When tetragonal Sr₂CaBN₃ (P4/mmm, no. 123) is calculated with DFT-PBEsol, the volume is 16.2 Å³/atom.
When PdAuO2 (R-3m) is calculated with DFT-PBEsol, the volume is 14.1 Å³/atom.
When rhombohedral MgSiO₃ (R3c, no. 161) (at 4.5 GPa) is calculated with DFT-r2SCAN, the volume is 8.2 Å³/atom. In experiments on MgSiO3 (Pbca) at ambient pressure, the volume is 10.41 Å³/atom (diffraction).
When orthorhombic HfO₂ (Pbcn, no. 60) is calculated with DFT-HSE06, the calculated band gap E_g is 6.42 eV. Experiment gives HfO2 (phase not stated) a band gap of 6.0 eV (gate oxide).
When tetragonal Sn₄PbTe₅ (I4, no. 79) is calculated with DFT-HSE06 (remark: doubtful: the cell's symmetry or starting geometry may have kept it from a lower structure), the calculated minimum direct energy gap is 0.393 eV.
When tetragonal CsCdSb (P4/nmm, no. 129) (on the lattice of CsCdAs) is calculated with DFT-PBEsol (remark: without LO-TO splitting), the highest phonon wavenumber at q = 0 (without LO–TO splitting) is 160 cm⁻¹.
When Al6SbAs5 (Cm) is calculated with r²SCAN0, the calculated minimum direct energy gap is 1.573 eV.
When HfNbInC (P-3m1) is calculated with DFT-PBEsol, the intrinsic resistivity at 300 K is 29.7 micro-ohm cm.
When monoclinic BaWO₄ (P2₁/m, no. 11) is calculated with DFT-r2SCAN, the minimum nearest-neighbour distance for W is 1.801 angstrom.
When triclinic Ni₃As₂O₈ (P1̄, no. 2) is calculated with r²SCAN+rVV10, the total magnetic moment per atom is 0.31 Bohr magnetons per atom.
We ran DFT-HSE06 on monoclinic CsC₂O₂ (C2/m, no. 12) (+2.4% uniaxial strain along [010], other dimensions held) and found that its calculated minimum direct energy gap is 4.356 eV.
We ran HISS on tetragonal YRh₂Sn (I4/mmm, no. 139) and found that its θ_D^el is 354.1 K.
When tetragonal Ni₇Al (I4/mmm, no. 139) is calculated with DFT-HSE06, the calculated band gap E_g is 0.00 eV.
When Cu3Au-type Pt₃Cd (on the lattice of Pt3In) is calculated with DFT-HSE06, the calculated band gap E_g is 0.00 eV.
We ran DFT-HSE06 on OsB (P-6m2) and found that its electronic DOS in a window of about ±0.2 eV centered on the Fermi energy is 0.182 states/eV per atom and its ⟨v_F⟩ is 10.11 10⁵ m/s.
When orthorhombic Sr₂IrGe (Amm2, no. 38) is calculated with rSCAN, the calculated band gap E_g is 0.00 eV.
We ran DFT-PBEsol on orthorhombic Pb₃MgSeTe₃ (Amm2, no. 38) and found that its lowest zone-center optical phonon frequency (negative if imaginary) is 27.65 cm⁻¹.
When rhombohedral Ag₃AuSe₂ (R3̄m, no. 166) is calculated with DFT (LDA) (remark: doubtful: it relaxed to a cell whose proportions differ from the given one's by over 8%), the harmonic mean of the directional hole effective masses is 0.532 m_0.
When tetragonal NaLiSO₄ (I4̄, no. 82) is calculated with MACE-MPA-0 (machine-learned potential), the stiffness matrix element C44 is 14.49 GPa, the Poisson's ratio (Voigt–Reuss–Hill average) is 0.337, the polycrystalline longitudinal elastic wave velocity v_l is 5.117 km s⁻¹, the aggregate shear-wave velocity V_S is 2.538 km s⁻¹ and the θ_D^el is 350.4 K.
We ran revTPSS on tetragonal ordered AlP₀.₈As₀.₂ (I4̄m2, no. 119) and found that its ΔH_f is -0.56 eV/atom.
When trigonal CaMg₅As₄ (P3̄m1, no. 164) is calculated with DFT-PBEsol, the lowest zone-center optical phonon frequency (negative if imaginary) is 63.91 cm⁻¹.
We ran AM05 on Pb4SSe2Te (P4/mmm) (-1% biaxial strain in the (001) plane) and found that its volume is 28.9 Å³/atom.
We ran PET-OMat-S (machine-learned potential) on orthorhombic ordered In₀.₅Al₀.₅BAs₂ (Pmm2, no. 25) and found that its ΔH_f is 0.08 eV/atom.
We ran WC on CrRh (P4/mmm) and found that its electronic DOS in a window of about ±0.4 eV centered on the Fermi energy is 1.098 states/eV per atom.
We ran PET-OMAD-S (machine-learned potential) on ZrAuAl (F-43m) and found that its ΔH_f is -0.59 eV/atom.
When monoclinic ordered Sn₀.₂Si₀.₇Ge₀.₁ (Cm, no. 8) is calculated with DFT-HSE06, the calculated band gap E_g is 0.78 eV.
When rhombohedral CsYSSe (R3m, no. 160) is calculated with DFT-PBEsol, the Hill shear modulus is 23.46 GPa, the isotropic Young's modulus in the Voigt–Reuss–Hill (VRH) scheme is 59.23 GPa, the stiffness matrix element C11 is 72.18 GPa, the stiffness matrix element C12 is 26.03 GPa and the stiffness matrix element C13 is 23.07 GPa.
We ran r²SCAN+rVV10 on GaAlSSe2 (Cc) (-4.5% biaxial strain in the (001) plane) and found that its calculated minimum direct energy gap is 2.659 eV.
We ran DFT (LDA) on Mo2N (P-31m) (remark: doubtful: it includes the strain energy of another functional's geometry) and found that its ΔH_f is -0.71 eV/atom. Experimentally, Mo2N (phase not stated) has a formation enthalpy of -19.5 kcal/mol, or -0.282 eV/atom (298.15 K, combustion calorimetry).
We ran optB86b-vdW on cubic AgAu₄Sn (F4̄3m, no. 216) and found that its ΔH_f is 0.03 eV/atom.
We ran EV93 on CaLa2SiO6 (R-3) and found that its average ε_∞ is 4.585, its long-wavelength refractive index n_∞ averaged over polarisation directions is 2.141 and its optical anisotropy Δn (n_e − n_o) is -0.053.
When monoclinic ordered CuScS₀.₅Te₁.₅ (C2, no. 5) (+1.5% biaxial strain in the (100) plane, other dimensions held) is calculated with DFT (LDA), the strain-induced change in total energy is 4.183 meV per atom and the mean in-plane stress (negative in compression) is 1.981 GPa.